First-principles data

At the WC level, LaCO3F (P-62m) (under +3.6% shear between [0001] and [11-20]) shows a calculated electronic band gap of 4.13 eV.

According to rVV10, PbCdBr2I2 (C2/m) (under +2.25% shear between [010] and [001]) has a calculated electronic band gap of 2.08 eV.

At the HSE06 level, Cu5Ga (Cmmm) (+2% biaxial strain in the (001) plane, other dimensions held) shows a calculated electronic band gap of 0.00 eV.

At the r2SCAN+D3(BJ) level, Al2PBi (I-42d) (+3% axial strain along [001] at fixed cross-section) shows a calculated electronic band gap of 1.34 eV.

According to HSE06+D3(BJ), BiSb3S4Te2 (Cm) has a calculated electronic band gap of 0.84 eV.

At the r2SCAN+SOC level, CaMg2Y3Te3Se3 (Cm) shows a calculated electronic band gap of 0.00 eV.

In experiments on unstrained LuNi2B2C (I4/mmm), the band gap is 0 eV (a metal, no gap). At the HSE06 level, lutetium nickel borocarbide (I4/mmm) (ε_[001] = +1.5%, uniaxial) shows a calculated electronic band gap of 0.00 eV.

At the r2SCAN+rVV10 level, Mn6N (P-31m) shows a calculated electronic band gap of 0.00 eV.